Simulation summary

L12 NbRh<sub>3</sub> / r²SCAN-L / mean atomic volume: 14.7 Å^3/atom; vs experiment: volume = 14.34 Å³/atom (diffraction)
Sn<sub>2</sub>HfSiO<sub>8</sub> (Cmmm) / DD-RSH-CAM+SOC / computed minimum direct band gap: 5.579 eV
Ca4TeSeF4 (Cmmm) / r²SCAN / E<sub>form</sub>: -3.33 eV atom⁻¹
BaNiO3 (barium nickelate) (No. 186), +1.5% uniaxial deformation along [11-20] / HISS / computed energy band gap: 3.74 eV
Ba<sub>2</sub>YAlO<sub>5</sub> (Imma) / LDA (remark: doubtful: it includes the strain energy of another functional's geometry) / E<sub>form</sub>: -3.44 eV atom⁻¹
Mg<sub>3</sub>Au<sub>2</sub>In (P4/mmm) / HSE / bulk modulus K: 66 GPa
ordered GeI<sub>0.75</sub>Br<sub>1.25</sub> (Cm) / rVV10 (remark: doubtful) / hole eff. mass (directional harmonic avg.): 1.098 m0
Ag2Al (P21/m) / GGA-PBEsol / lowest optical-branch frequency at the BZ center (negative for an imaginary mode): 61.98 cm⁻¹